Calculated properties

hybrid DFT (HSE06) gives AuGaSe2 (No. 84) a softest optical mode frequency at q = 0 (negative if unstable) of 44.12 1/cm.
MS1 predicts that RbNaCa2P2 (No. 99) has an average volume per atom of 31.5 Å³/atom.
rev-vdW-DF2 gives Sr4PtAu (No. 123) an average volume per atom of 34.6 Å³/atom.
HSEsol gives YPd2Al3 (P6/mmm) a calculated energy gap of 0.00 eV.
SCAN0 gives Cs2Ag2SeTe (P4mm) (on the lattice of Cs2Na2SeTe) a calculated energy gap of 2.44 eV.
DFT (PBEsol) gives Pb4CdS3Se2 (No. 107) (remark: without LO-TO splitting) a highest-frequency Γ mode without LO–TO splitting of 210 1/cm.
optB88-vdW gives NbIO4F2 (P1) (remark: doubtful) a hole effective mass mh* harmonically averaged over directions of 2.065 m_0.
hybrid DFT (HSE06) gives BaCdGa2Al (I-4m2) a formation energy from the elements of -0.40 eV/atom.
DFT (r2SCAN) predicts that TaNbTi (No. 74) has a Debye temperature from elastic wave velocities of 254.7 K. As measured, TaNbTi (alloy, Im-3m) has a Debye temperature of 222 K (calorimetric, T³ term of normal-state heat capacity).
DFT-LDA gives NbMoCN (No. 160) an average volume per atom of 10.4 Å³/atom.
DFT (PBEsol) gives Cs2CdZnF6 (No. 225) a GH of 30.74 GPa, an E_Hill of 80.35 GPa, an elastic constant C11 of 111.2 GPa, an elastic constant C12 of 48.48 GPa, an elastic constant C44 of 30.32 GPa and a highest phonon frequency at q = 0 for the cell used in the calculation of 447.0 1/cm.
SOGGA gives AuCuGa2Se4 (No. 121) an average volume per atom of 22.5 Å³/atom.